Calculated properties

Crystal	Space group	System	Method	Remark	Result	measured
InBNP	P-6m2	-	GW (G0W0@PBE)	-	calculated E<sub>g</sub> 0.8 eV	-
ZnCdS2O8	Amm2	-	GGA-PBEsol	-	effective mass of electrons 0.43 m₀	-
ZnMg<sub>14</sub>Sb	P-6m2	-	r²SCAN	doubtful: the k-mesh, or the interpolation on it, may be too coarse	unit-cell parameter a 6.303 Å; c lattice constant 10.13 Å	-
D022 tantalum trialuminide	-	uniaxial [001] strain of -2%	GGA-PBE	-	lowest optical phonon frequency at Γ (imaginary shown as negative) 163.4 cm-1	-
BaTiO3	Amm2	+3% uniaxial strain along [010]	rigid-ion Morse (force field)	doubtful; without LO-TO splitting	highest phonon wavenumber at q = 0 (without LO–TO splitting) 644 cm-1	unstrained BaTiO3 (Amm2): highest zone-centre phonon = 532 cm⁻¹ (Raman scattering)
BiSbTe<sub>3</sub>	Immm	-	GGA-PBE	-	unit-cell parameter a 4.480 Å; cell parameter along the b axis 6.432 Å; c lattice constant 23.19 Å; density ρ 7.092 g/cm^3; mean distance to the closest neighbouring atom 3.122 Å	-
Nb<sub>3</sub>ZrSi<sub>4</sub>	Pmmm	-	rSCAN	doubtful	density of states within about 0.2 eV of the Fermi energy 0.457 states/eV per atom	-
ordered In<sub>0.75</sub>Ga<sub>0.25</sub>Se	P3m1	-	PBE+D3(BJ)	without LO-TO splitting	highest phonon wavenumber at q = 0 (without LO–TO splitting) 257 cm-1	-
ordered W<sub>0.5</sub>Mo<sub>0.5</sub>Se<sub>2</sub>	P-6m2	ε<sub>biax</sub> = +1.5% in the (0001) plane	GW (G0W0@PBEsol)	-	calculated E<sub>g</sub> 1.1 eV	W0.5Mo0.5Se2 (monolayer, P63/mmc): optical gap = 1.57 eV (monolayer, 300 K, photoluminescence)
wolframite-type scandium tantalate	-	uniaxial [001] strain of +1.5%	r²SCAN	-	E<sub>strain</sub> 1.783 meV atom⁻¹; uniaxial stress (+ tensile, − compressive) 3.485 GPa	-
Sn2GeSiO8	Cmmm	+1.5% uniaxial strain along [010]	SevenNet-l3i5+D3(BJ) (machine-learned potential)	-	E<sub>strain</sub> 2.947 meV atom⁻¹; uniaxial stress (+ tensile, − compressive) 5.902 GPa	-
Ge<sub>2</sub>Sb<sub>2</sub>Te<sub>5</sub> (GST)	Cm	-	PET-MAD-S 1.6 (machine-learned potential)	-	E<sub>f</sub> -0.1 eV/atom	Ge2Sb2Te5 (layered tetradymite-like, P-3m1): formation enthalpy = -96.16 kJ/mol (298 K, silver-saturated, extrapolated from 455-505 K, EMF of galvanic cells)
alpha-aluminum fluoride	-	ε<sub>biax</sub> = +1% in the (0001) plane	GGA-PBEsol	-	calculated E<sub>g</sub> (direct) 7.600 eV	unstrained AlF3 (R-3c): band gap = 11.0 eV (approximate value)
B11 AgZr	P4/nmm	-	PET-OMAD-S (machine-learned potential)	-	V/N 19 A^3/atom	volume = 19.85 Å³/atom (diffraction)
PbCd<sub>3</sub>O<sub>4</sub>	I4mm	-	rVV10	-	V/N 17 A^3/atom	-
NaNS2	Imm2	-	WC	-	calculated E<sub>g</sub> (direct) 0.811 eV	-
NaLiNb2O6	R3	-	PET-OMAD-S (machine-learned potential)	-	V/N 11 A^3/atom	-
PbSnI4	-	sheet	SCAN	-	calculated E<sub>g</sub> (direct) 2.775 eV	-
TaVSe5	Pm	-	GGA-PBE	-	E<sub>f</sub> -0.4 eV/atom	-
Ga<sub>4</sub>MgCdO<sub>8</sub>	F-43m	ε<sub>biax</sub> = -1% in the (001) plane	GGA-PBEsol	-	density ρ 5.897 g/cm^3; mean distance to the closest neighbouring atom 2.001 Å; minimum first-shell distance around O 1.983 Å; distance from oxygen to the furthest atom in its first coordination sphere 2.099 Å; lattice strain perpendicular to the (001) planes 1.338 %	-
BaNiO3-type barium titanium sulfide	-	uniaxial [1-100] strain of +1%	r²SCAN	-	calculated E<sub>g</sub> 0.0 eV	unstrained BaTiS3 (P63/mmc): band gap = 0.27 eV (lowest infrared absorption edge)
GaAl3N4	P-43m	at 4 GPa	CHGNet 0.3.0 (machine-learned potential)	without LO-TO splitting	highest phonon wavenumber at q = 0 (without LO–TO splitting) 645 cm-1	-
Mn2Ag2F7	Imma	-	PBE+U	-	largest local magnetic moment (spin contribution) 4.570 μB	-
Ni<sub>7</sub>Ti<sub>4</sub>Ge<sub>6</sub>	Im-3m	-	GGA-PBEsol	-	magnetic moment per atom 0.0 μB per atom	-
ordered Hg<sub>3</sub>P<sub>0.5</sub>As<sub>1.5</sub>	R-3m	-	GGA-PBE	-	V/N 27 A^3/atom	-
Cr<sub>3</sub>TiO<sub>6</sub>	R3	-	LDA	-	density of states within about 0.2 eV of the Fermi energy 0.418 states/eV per atom; spin polarisation of the electronic states near the Fermi level -91.12 %; largest local magnetic moment (spin contribution) 2.934 μB	-
MoTiN	R3m	-	SevenNet-0 (machine-learned potential)	-	single-crystal elastic constant C44 90.46 GPa; ν<sub>VRH</sub> 0.307; longitudinal acoustic velocity (polycrystalline average) 7.458 km s⁻¹; transverse sound velocity v<sub>t</sub> of the polycrystalline aggregate 3.937 km s⁻¹; Debye temperature from elastic constants 576.9 K	-
ordered W<sub>0.8</sub>Mo<sub>0.2</sub>N	P-6m2	-	LDA	-	V/N 10 A^3/atom	-
YAl4BN6	P3m1	-	AM05	-	calculated E<sub>g</sub> (direct) 2.091 eV	-
Al<sub>4</sub>GaScN<sub>6</sub>	Cm	-	GGA-PBEsol	doubtful	directionally averaged hole effective mass (harmonic mean) 2.210 m₀	-
Cr<sub>4</sub>InAuSe<sub>8</sub>	F-43m	-	GGA-PBEsol	-	E<sub>f</sub> -0.4 eV/atom	-
Sn5C3	Cm	-	PET-OMat-S (machine-learned potential)	-	V/N 21 A^3/atom	-